First-principles data

[optB86b-vdW] Zn2In3, (100) surface slab, about 11 Å thick: work function = 4.25 eV
[PET-OMat-S (machine-learned potential)] Co8Al (I4/mmm, #139): volume = 11.1 Å³/atom
[r2SCAN] Cu6Zn (R-3), (10-11) surface, 12.7 Å film: surface energy = 1.87 J/m2
[PBEsol] MgRuCoSi(110) surface (F-43m, #216), 10.3 Å film: work function = 4.28 eV
[PBEsol+DMFT] Rb3Mn2Br7 (I4/mmm), neutral Br vacancy (site 1 of 3), 24-atom cell (remark: not the ground state): largest lasting moment of a d shell in the paramagnet = 4.869 μB, largest instantaneous moment of a d shell = 4.883 μB
[r2SCAN] Fe13Co2Ni (P4/mmm, #123), manganese substituting for cobalt (site 1 of 2), 1 in 4: density of states within about 0.4 eV of the Fermi level = 0.514 states/eV per atom, spin polarisation near the Fermi level = -47.45 %, net spin moment of the cell = 80.31 μB, largest spin moment on one atom = 3.369 μB
[r2SCAN] Sn2Ge3C (P3m1), (11-20) surface, 5.9 Å film: work function = 4.59 eV
[r2SCAN] In2GaTe2Se(100) surface (I4mm, #107), 4.2 Å film: density of states within about 0.2 eV of the Fermi level = 0.453 states/eV per atom
[optPBE-vdW] α-TeVO4(001) surface, 18.1 Å film (remark: doubtful: it includes the strain energy of another functional's geometry): surface energy = 0.60 J/m2
[PBEsol+DMFT] LaNiO3 (R-3c), Ca substituting for La, 1 in 8: largest lasting moment of a d shell in the paramagnet = 0.527 μB, largest instantaneous moment of a d shell = 1.334 μB
[PBEsol] Ru5Co2 (R-3m, #166): lattice constant a = 2.635 Å, lattice constant c = 44.30 Å
[vdW-DF3-opt1] Cu8Ge(100) surface (I4/mmm, #139), 11.4 Å film (remark: doubtful: it includes the strain energy of another functional's geometry): surface energy = 1.75 J/m2
[WC] Cu2SiS3 (Cmc2_1, #36): theoretical widest gap near the Fermi level = 1.147 eV, theoretical gap between filled and empty levels = 1.147 eV; vs experiment: Cu2SiS3 (Cc): band gap = 2.56 eV (powder)
[PBEsol] Y3Ni2Si2 (Immm), (100) surface, 8.0 Å film: surface energy = 1.65 J/m2
[r2SCAN] Cd6S5O (R3): hole mass (harmonic mean over directions) = 0.380 m_e, energy of mixing from CdO and CdS in the P63mc structure = 24.47 meV/atom
[HSE06] ordered In0.125Ga0.625Al0.25N (Cm, #8), oxygen substituting for nitrogen (site 1 of 8), 1 in 16: theoretical widest gap near the Fermi level = 2.146 eV, theoretical gap between filled and empty levels = 0.000 eV
[PET-MAD-S 1.6 (machine-learned potential)] AuCu3 (I4/mmm), Li substituting for Cu (site 1 of 2), 1 in 24: substitution energy = -0.66 eV
[HSE06] W7Ag(100) surface (Cmmm, #65), 6.3 Å film: theoretical band gap = 0.00 eV
[LDA] NbIr (P4/mmm, #123), cadmium substituting for niobium, 1 in 16 (remark: doubtful: it includes the strain energy of another functional's geometry): substitution energy = 1.56 eV
[r2SCAN] MnNi5Sb (P4/mmm, #123): density of states within about 0.4 eV of the Fermi level = 0.614 states/eV per atom, spin polarisation near the Fermi level = -10.71 %, largest spin moment on one atom = 3.683 μB
[BEEF-vdW] FeIr4Zn, (110) surface slab, about 8 Å thick, with Os for the outermost Fe: density of states within about 0.2 eV of the Fermi level = 1.076 states/eV per atom, spin polarisation near the Fermi level = -4.13 %, largest spin moment on one atom = 2.159 μB
[r2SCAN] Zr2C (R-3m), (11-20) surface, 5.0 Å film: work function = 3.13 eV
[r2SCAN+D3(BJ)] BaSbO2Cl(100) surface (Cmcm, #63), 11.6 Å film: electron affinity = 2.68 eV
[bond-order (force field)] ordered CdSe0.5Te0.5 (Cm, #8): volume = 30.6 Å³/atom
[r2SCAN] HfCo2Al5 (I4/mmm), Au substituting for Co, 1 in 8: lattice constant a = 3.963 Å, lattice constant c = 14.66 Å, mean distance from the doped site to its 12 nearest neighbours = 2.665 Å, change in volume per atom = 1.926 %
[r2SCAN] Co3Ni4Cu (P4mm, #99): density of states within about 0.4 eV of the Fermi level = 0.918 states/eV per atom, spin polarisation near the Fermi level = -68.46 %, shear modulus (Hill average) = 95.27 GPa, Young's modulus (Hill average) = 247.9 GPa, elastic constant C11 = 391.3 GPa, elastic constant C12 = 81.27 GPa
[HSE06] Sc5RuAl4 (P4/mmm) (remark: doubtful: it includes the strain energy of another functional's geometry): energy of formation = -0.61 eV/atom
[HISS] Ta3V2CN4 (P-6m2, #187): density of states within about 0.4 eV of the Fermi level = 0.271 states/eV per atom
[SCAN+rVV10] PbBi2Po4 (R-3m, #166): theoretical band gap = 0.00 eV
[HSE06] Y3Ru2Ni (P4/mmm, #123): volume = 19.3 Å³/atom
[r2SCAN+D3(BJ)] TiSiO4 (F-43m): energy of formation = -3.07 eV/atom
[PBEsol] Ca2ScMoO6 (C2/m, #12): energy of formation = -2.91 eV/atom